Computed values

DFT (PBEsol) run on Ni4PdPt3 in P4mm finished: elastic constant C44 = 133.2 GPa, Poisson's ratio from the Hill-averaged bulk and shear moduli = 0.324, polycrystalline longitudinal sound velocity = 4.960 km s⁻¹, vt (polycrystal) = 2.533 km s⁻¹, elastic Debye temperature θD = 361.5 K
PET-MAD-S 1.6 (machine-learned potential) run on AuCu4 in I4/mmm finished: elastic constant C44 = 77.24 GPa, Poisson's ratio from the Hill-averaged bulk and shear moduli = 0.356, polycrystalline longitudinal sound velocity = 4.054 km s⁻¹, vt (polycrystal) = 1.917 km s⁻¹, elastic Debye temperature θD = 274.7 K
PET-OMat-S (machine-learned potential) run on Al3CoRu2 in P4/mmm finished: elastic constant C44 = 120.5 GPa, Poisson's ratio from the Hill-averaged bulk and shear moduli = 0.272, polycrystalline longitudinal sound velocity = 6.597 km s⁻¹, vt (polycrystal) = 3.692 km s⁻¹, elastic Debye temperature θD = 520.6 K
SevenNet-0+D3(BJ) (machine-learned potential) run on AlNaTe2 in P-3m1 finished: elastic constant C44 = 19.83 GPa, Poisson's ratio from the Hill-averaged bulk and shear moduli = 0.322, polycrystalline longitudinal sound velocity = 3.877 km s⁻¹, vt (polycrystal) = 1.988 km s⁻¹, elastic Debye temperature θD = 222.8 K
PET-OMat-S (machine-learned potential) run on Zr2TaSb in P4/mmm finished: elastic constant C44 = 50.63 GPa, Poisson's ratio from the Hill-averaged bulk and shear moduli = 0.317, polycrystalline longitudinal sound velocity = 4.469 km s⁻¹, vt (polycrystal) = 2.312 km s⁻¹, elastic Debye temperature θD = 278.6 K
DFT (PBEsol) run on fcc Pt finished: elastic constant C44 = 78.39 GPa, Poisson's ratio from the Hill-averaged bulk and shear moduli = 0.394, polycrystalline longitudinal sound velocity = 4.190 km s⁻¹, vt (polycrystal) = 1.752 km s⁻¹, elastic Debye temperature θD = 239.1 K [measured: C44 = 76.5 GPa (single crystal, 300 K), Poisson's ratio = 0.38 (fcc, commercial purity), longitudinal speed of sound = 3.96 km/s (polycrystal, 293 K), transverse speed of sound = 1.67 km/s (298 K), Debye temperature = 237 K (calorimetric)]
MACE-MPA-0 (machine-learned potential) run on BeHg2Te3 in I4/mmm finished: elastic constant C44 = 9.23 GPa, Poisson's ratio from the Hill-averaged bulk and shear moduli = 0.341, polycrystalline longitudinal sound velocity = 2.372 km s⁻¹, vt (polycrystal) = 1.165 km s⁻¹, elastic Debye temperature θD = 130.3 K
r2SCAN meta-GGA run on GaHg2CuTe4 in I-4 finished: elastic constant C44 = 26.95 GPa, Poisson's ratio from the Hill-averaged bulk and shear moduli = 0.317, polycrystalline longitudinal sound velocity = 3.227 km s⁻¹, vt (polycrystal) = 1.669 km s⁻¹, elastic Debye temperature θD = 176.9 K
PET-OMAD-S (machine-learned potential) run on CdPd5Sb in P4/mmm finished: elastic constant C44 = 67.03 GPa, Poisson's ratio from the Hill-averaged bulk and shear moduli = 0.356, polycrystalline longitudinal sound velocity = 4.417 km s⁻¹, vt (polycrystal) = 2.087 km s⁻¹, elastic Debye temperature θD = 272.7 K
BEEF-vdW run on Bi2ZnTe in R3m, using the ZnSb2Te cell parameters finished: elastic constant C44 = 10.01 GPa, Poisson's ratio from the Hill-averaged bulk and shear moduli = 0.335
PET-OMat-S+D3(BJ) (machine-learned potential) run on MgZn7Se8 in I-42m finished: elastic constant C44 = 35.40 GPa, Poisson's ratio from the Hill-averaged bulk and shear moduli = 0.315, polycrystalline longitudinal sound velocity = 4.344 km s⁻¹, vt (polycrystal) = 2.256 km s⁻¹, elastic Debye temperature θD = 264.1 K
rev-vdW-DF2 run on NbAs in I4_1md, using the NbP cell parameters finished: elastic constant C44 = 91.61 GPa, Poisson's ratio from the Hill-averaged bulk and shear moduli = 0.317, polycrystalline longitudinal sound velocity = 6.707 km s⁻¹, vt (polycrystal) = 3.474 km s⁻¹, elastic Debye temperature θD = 458.6 K [measured: unstrained NbAs (Weyl semimetal phase, I41md): Debye temperature = 450 K (single crystal, calorimetric, thermal relaxation calorimetry)]